compound	symmetry	case	functional	remark	result	observed
2H-MoS₂	-	neutral interstitial Li, 24-atom host supercell	GFN1-xTB (tight binding)	-	computed widest band gap in the vicinity of the Fermi level 0.917 eV; computed energy of the lowest unoccupied state relative to the highest occupied state 0.000 eV	-
RuCuAl₄(100) surface	P4/nmm	8.3-Å-thick slab	r2SCAN+SOC	-	workfunction 4.17 eV	-
Mg₂HfGeO₆	Cm	-	MACE-MPA-0 (machine-learned potential)	doubtful: it relaxed to a cell whose proportions differ from the given one's by over 8%	transverse wave speed cT in a polycrystalline solid 2.791 km s⁻¹; ΘD (elastic) 408.6 K	-
Ba₂CoNiO₅	P4/mmm	-	GGA-PBE	-	average volume per atom 13.7 Å³/atom	-
ScInSiGeO₇	P1	neutral interstitial Ge, pure-element reservoirs, 33-atom supercell	r2SCAN+rVV10	-	formation energy E_f 4.07 eV	-
ScAlCTe	R3m	(11-20) surface, 7.6 Å film	GGA-PBEsol	-	surface energy 0.73 J/m2	-
monoclinic Cr3Se4	C2/m	(110) surface, 3.5 Å film	RPBE	-	computed bandgap 0.00 eV	-
zinc-blende CdTe(110) surface	-	9.3-Å-thick slab	GGA-PBE	-	surface energy 0.20 J/m2	-
Sb4Se3Te3	P-1	Pb substituting for Sb (site 1 of 2), 1 in 12	rVV10	-	lattice parameter along the a axis 4.262 angstrom; b lattice parameter 7.368 angstrom; c 10.28 angstrom; ⟨dNN⟩ (dopant site, 6-fold coordination) 3.179 angstrom; ΔV/V (per-atom volumes) 0.292 %	-
L10 PtFe	P4/mmm	-	BLYP	not the ground state	average DOS within approximately ±0.4 eV of the Fermi level 1.046 states/eV per atom; largest single-site spin moment (m_max) 2.910 μ_B	ordered moment = 2.8 μB (for Fe, by neutron diffraction, on a bulk sample)
Sc₂AlN₃(110) surface	I4/mmm	11.0-Å-thick slab	rev-vdW-DF2	doubtful: it includes the strain energy of another functional's geometry	surface energy 1.29 J/m2	-
MoSeTe	P6₃mc	-	PET-OMat-S+D3(BJ) (machine-learned potential)	-	average volume per atom 21.8 Å³/atom	-
MgGeTi₂O₆	R3	-	WC	doubtful: it includes the strain energy of another functional's geometry	mixing energy relative to MgTiO₃ and GeTiO₃ in the R3̄ structure 66.36 meV atom⁻¹	-
BaCdSbF(100) surface	P4/nmm	4.6-Å-thick slab	r2SCAN+D3(BJ)	-	computed bandgap 0.98 eV	-
body-centered cubic Li	-	neutral lattice vacancy, pure-element reservoirs, 54-atom supercell	PET-OMat-S (machine-learned potential)	-	formation energy E_f 0.48 eV	Li (bcc, Im-3m): vacancy formation energy = 0.48 eV
Ni₂GeSi(010) surface	Pmc2₁	16.9-Å-thick slab	r²SCAN	-	average DOS within approximately ±0.2 eV of the Fermi level 0.406 states/eV per atom	-